Task: estimate the r2SCAN result for Zr2InMg [P4/mmm].
Answer: mean density of states in a window of roughly ±0.2 eV centred on EF 0.838 states/eV per atom, mean carrier speed at the Fermi energy 3.432 10⁵ m/s, intraband plasma frequency ωp (isotropic average) 4.057 eV, free-carrier plasma energy in the ab plane 4.576 eV, Drude plasma energy ħω_p along the c axis 2.737 eV and (ρλ)_avg over directions 12.79 10⁻¹⁶ Ω m²

Task: estimate the r2SCAN result for Fe5Rh [C2/m].
Answer: lowest zone-center optical phonon frequency (negative if imaginary) 149.1 1/cm

Q: What does PBEsol give for Ag₂Cu₂Al₅In₃ [Fmm2, #42]?
A: The theoretical electronic band gap is 0.00 eV.

Q: What does r²SCAN+D3(BJ) give for Hf3S2Se3Te [P3m1] (-1.6% biaxial strain in the (0001) plane)?
A: The mean density of states in a window of roughly ±0.2 eV centred on EF is 0.168 states/eV per atom, the E_strain is 5.952 meV per atom and the half-trace of the in-plane stress tensor (compression negative) is -2.257 GPa.

Q: What does r²SCAN+SOC give for La₃LuO₆ [P3m1, #156]?
A: The volume is 15.5 Å³/atom.

Task: estimate the PBEsol+DMFT result for Cr₃SnGe₂ [P6/mmm, #191].
Answer: maximum PM-phase persistent d-shell moment 0.555 Bohr magnetons, maximum short-time (τ = 0) d-shell moment 2.056 Bohr magnetons and quasiparticle mass enhancement factor m*/mb 1.542

Q: What does rev-vdW-DF2 give for 2H-molybdenum(IV) telluride (-0.5% uniaxial deformation along [112̄0]) (remark: without LO-TO splitting)?
A: The highest optical phonon frequency at Γ is 284 1/cm.
Experiment gives unstrained MoTe2 (P63/mmc) a highest zone-centre phonon of 290 cm⁻¹ (micro-Raman).

Q: What does r²SCAN+rVV10 give for AgHg₂ScSe₃S [Cm, #8]?
A: The volume is 27.1 Å³/atom.

Task: estimate the HSE06 result for Sn₂Ge₃C [P3m1, #156] ((101̄0) biaxial strain, ε = +2.4%).
Answer: theoretical electronic band gap 0.00 eV

Q: What does r²SCAN+SOC give for IrAl [Pm, #6] (same cell size and shape as AgAl) (remark: doubtful: the average over energy may be far from the value at the Fermi level itself, and can even change the other way)?
A: The mean density of states in a window of roughly ±0.2 eV centred on EF is 0.388 states/eV per atom.

Task: estimate the PET-OMat-S (machine-learned potential) result for Ru₂CuAl₃ [P4/mmm, #123].
Answer: volume 13.5 Å³/atom

Task: estimate the evGW@r²SCAN result for rubidium germyl (RbGeH₃) [P2₁/m, #11].
Answer: theoretical electronic band gap 5.09 eV

Q: What does LDA give for barium hexafluoroiridate(IV) (BaIrF₆) [R3̄m, #166] ((112̄0) biaxial strain, ε = +1.5%)?
A: The net magnetic moment μ is 0.12 μB/atom.

Task: estimate the HISS+SOC result for TiMoAu [P4/nmm, #129].
Answer: theoretical electronic band gap 0.00 eV

Task: estimate the PBEsol result for PtBiS [P2₁3, #198] (remark: without LO-TO splitting).
Answer: highest optical phonon frequency at Γ 263 1/cm

Q: What does HSE06 give for LuCoH₆ [R3̄m, #166]?
A: The theoretical electronic band gap is 2.16 eV.